Q: What does DFT-r2SCAN give for V6O13 (hexavanadium tridecaoxide) in No. 69?
A: The formation enthalpy is -2.58 eV atom⁻¹.
Experimentally, V6O13 (C2/m) has a formation enthalpy of -1062 kcal/mol, or -2.424 eV/atom (298 K).

Task: estimate the r2SCAN, from the Fermi surface result for Sc2RuRh in No. 225.
Answer: ⟨ħω_p⟩ 6.46 eV

Task: estimate the r2SCAN+rVV10 result for orthorhombic lanthanum titanium trioxide.
Answer: ρ 6.33 g cm⁻³, energy relative to the most stable decomposition products -26 meV per atom, cohesion energy 7.13 eV atom⁻¹ and total density of states (TDOS) at EF 0.13 per eV per atom

Q: What does r2SCAN+rVV10 give for NbS3-I in P-1 (no spin)?
A: The calculated energy band gap is 0.47 eV.
Measurements on NbS3 (P-1) find a band gap of 1.0 eV (photoconduction edge).

Task: estimate the r2SCAN+rVV10 result for the (201) surface of SrPtSn in Pnma.
Answer: work function Φ 3.32 eV

Q: What does r2SCAN+rVV10 give for ScSeS in No. 63?
A: The formation enthalpy is -1.70 eV atom⁻¹.

Task: estimate the r2SCAN+rVV10 result for In6TeO12 in No. 148.
Answer: highest AO figure of merit for longitudinal acoustic waves 2.16 10⁻¹⁵ s³/kg, maximum n⁷p²/(ρv) for Brillouin scattering 141 10⁻⁹ m² s/kg, pressure dependence of the mean index of refraction d⟨n⟩/dP -4.40 10⁻³ per GPa and largest stress-optical coefficient 3.26 per TPa

Task: estimate the r2SCAN+D4 result for Y4N3 in R-3m.
Answer: atomic volume 17.2 Å3/atom